Within hybrid DFT (HSE06), CeAgOS (P4/nmm) is found to have a largest local magnetic moment (spin contribution) of 0.951 μ_B.
SnS2 (stannic sulfide) (I-42d, no. 122) was studied in GLLB-SC, where its hole conductivity effective mass (directional harmonic mean) equals 0.794 mₑ.
LaZrCo2SiGe (P2/m) (1 + 1 superlattice) was studied in MACE-MPA-0 (machine-learned potential), where its incompressibility equals 111 GPa.
When SrO2 (I4/mmm) is measured, the volume is 13.76 Å³/atom (diffraction). SrO2 (C2/c) was studied in AM05, where its cell volume per atom equals 15.2 Å³ per atom.
AuNiPt8Ru2 (Pmm2, no. 25) (2 + 2 superlattice) was studied in hybrid DFT (HSE06), where its DOS near EF (about ±0.4 eV) equals 0.558 states/eV per atom, its DOS spin polarization near EF equals -14.46 % and its largest local magnetic moment (spin contribution) equals 2.437 μ_B.
Within DFT (r2SCAN), GePdTi (Pnma, no. 62) is found to have a calculated bandgap of 0.00 eV.
Within vdW-DF3-opt2, Co2CuO4Pt (P2/m, no. 10) (1 + 1 superlattice) is found to have a cell volume per atom of 10.1 Å³ per atom.
KO2Sc (P6_3/mmc, no. 194) was studied in MGGAC, where its median photon energy of the optical transitions equals 9.323 eV.